Calculated properties

When CsK2InCl4 in P2/m is calculated with PET-OMAD-S (machine-learned potential), the atomic volume is 33.1 Å³/atom.
We ran GFN1-xTB (tight binding) on ordered Al0.5Ga0.5Sb0.25As0.75 in Pmm2 ((001) plane strained biaxially by +0.75%) and found that its atomic volume is 24.1 Å³/atom.
We ran r2SCAN meta-GGA on Rb2SnCl2I4 in C2/m and found that its atomic volume is 39.5 Å³/atom.
When Y3RuAu2 in P4/mmm is calculated with HSE06 hybrid DFT, the atomic volume is 21.9 Å³/atom.
When ordered ZnS0.25Se0.75 in I-42m (-1% axial strain in the [001] direction) is calculated with DFT-LDA, the atomic volume is 21.4 Å³/atom.
We ran PET-OMat-S (machine-learned potential) on Sr2ZnAl3 in Cm and found that its atomic volume is 24.8 Å³/atom.
We ran r2SCAN meta-GGA on Ga5PN2Sb2 in R3m and found that its atomic volume is 19.6 Å³/atom.
When ScAl2N3 in I-4m2 is calculated with WC, the atomic volume is 11.7 Å³/atom.
We ran r2SCAN meta-GGA on Ba2CuO2Br in R-3m and found that its atomic volume is 26.1 Å³/atom. In the lab, Ba2CuO2Br (R-3m) shows a volume of 25.94 Å³/atom (diffraction).
When Sc4PdNi2Cu in R-3m is calculated with GGA-PBEsol, the atomic volume is 16.1 Å³/atom.
We ran GGA-PBEsol on BaCdOPo in P63mc (+0.75% biaxial strain in the (10-10) plane) and found that its atomic volume is 28.8 Å³/atom.
When Zr2TiTe6 in R-3 is calculated with r2SCAN+rVV10, the atomic volume is 29.8 Å³/atom.
When V6RuCo in Pm-3 is calculated with HSE06 hybrid DFT, the atomic volume is 12.6 Å³/atom.
When MgZn3S2Se2 in P3m1 is calculated with AM05+U, the atomic volume is 21.5 Å³/atom.
We ran PET-OMAD-S (machine-learned potential) on LiAgPtSn in F-43m and found that its atomic volume is 16.3 Å³/atom.
When Cu2GeS3 in Imm2 (-1.5% uniaxial strain along [010]) is calculated with HSE06 hybrid DFT, the atomic volume is 18.5 Å³/atom.